Computed values

Task: estimate the AM05 result for Zn$_3$GeN (Pm$\bar{3}$m, No. 221).
Answer: density of states within about 0.2 eV of the Fermi level 0.427 states/eV per atom

Q: What does WC give for SrSnSSe (P4/mmm, No. 123)?
A: The volume is 26.7 Å³/atom.

Task: estimate the r2SCAN result for SnTaF$_6$ (tin tantalum fluoride) (Fm$\bar{3}$m, No. 225) (same cell size and shape as FeTaF$_6$).
Answer: mean distance to the nearest neighbour 1.922 Å and mean distance from the Sn site to its 6 nearest neighbours 2.121 Å

Task: estimate the r2SCAN+SOC result for Lu$_2$Rh$_3$Ge (lutetium rhodium germanide) (R$\bar{3}$m, No. 166).
Answer: density of states within about 0.2 eV of the Fermi level 0.544 states/eV per atom

Task: estimate the PBEsol result for ScNiF$_6$ (scandium nickel fluoride) (R$\bar{3}$, No. 148) (remark: doubtful).
Answer: volume 12.7 Å³/atom

Q: What does r2SCAN give for the Rh-Pt-Ga compound Rh$_2$PtGa (P4/mmm, No. 123)?
A: The density of states within about 0.2 eV of the Fermi level is 0.737 states/eV per atom, the mean Fermi velocity is 4.373 10⁵ m/s, the Drude plasma energy (mean over directions) is 5.719 eV, the Drude plasma energy (in the basal plane) is 5.476 eV, the Drude plasma energy (along c) is 6.175 eV and the resistivity times mean free path, ρλ (mean over directions) is 8.055 10⁻¹⁶ Ω m².

As measured, Ba2In2O5 (Ima2) has a volume of 16.97 Å³/atom (diffraction).
Task: estimate the PBEsol result for Ba$_2$In$_2$O$_5$ (barium indium oxide) (Ima2, No. 46).
Answer: volume 16.8 Å³/atom

Task: estimate the LDA result for the Lu-Ni-Au compound LuNi$_4$Au (F$\bar{4}$3m, No. 216) (same cell size and shape as HfNi$_4$Au).
Answer: density of states within about 0.2 eV of the Fermi level 0.974 states/eV per atom

Task: estimate the r2SCAN+SOC result for In$_3$Al$_2$P$_2$Sb$_3$ (R3m, No. 160) (same cell size and shape as Ga$_3$Al$_2$P$_2$Sb$_3$).
Answer: theoretical band gap 0.00 eV

Task: estimate the r2SCAN+D3(BJ) result for ZrPb$_2$S$_3$Se$_3$ (P3m1, No. 156) (remark: doubtful: the gap is so narrow that the bands may be crossed or inverted).
Answer: theoretical band gap 0.05 eV

Task: estimate the r2SCAN result for InBSb$_2$ (R3m, No. 160).
Answer: density of states within about 0.2 eV of the Fermi level 0.289 states/eV per atom

Task: estimate the PBEsol result for the Ni-Cu-Zn compound Ni$_2$CuZn (C2/m, No. 12) (same cell size and shape as Ir$_2$CuZn).
Answer: magnetic moment 0.07 μB/atom